Computed values

| Crystal | Symmetry | Functional | Volume [Å³/atom] | measured |
|---|---|---|---|---|
| ErPt3Si | P4mm | PBE | 17.8 | - |
| VMo2S4 | C2/m | PBE | 16.2 | volume = 16.03 Å³/atom (diffraction) |
| BaMn2P2 | I4/mmm | r²SCAN+rVV10 | 20.9 | volume = 21.29 Å³/atom (diffraction) |
| K4CoNiP4 | C2/m | r²SCAN+rVV10 | 23.9 | - |
| HgPdS2 | P21/c | r²SCAN+rVV10 | 20.3 | - |
| UB | Cmcm | r2SCAN | 13.9 | - |
| Na2Be2O3 | I213 | HSE06 | 12.1 | - |
| Li5Co2Cr3O10 | P-1 | PBE | 8.6 | - |
| C14 Laves phase ThMn2 | - | r2SCAN | 20.4 | - |
| Li5Mn2NbO8 | I4/m | r2SCAN | 9.0 | - |
| Mg2MnO3 | C2/m | r²SCAN+U | 9.9 | - |
| CdAlGeN3 | P21 | HSEsol | 11.8 | - |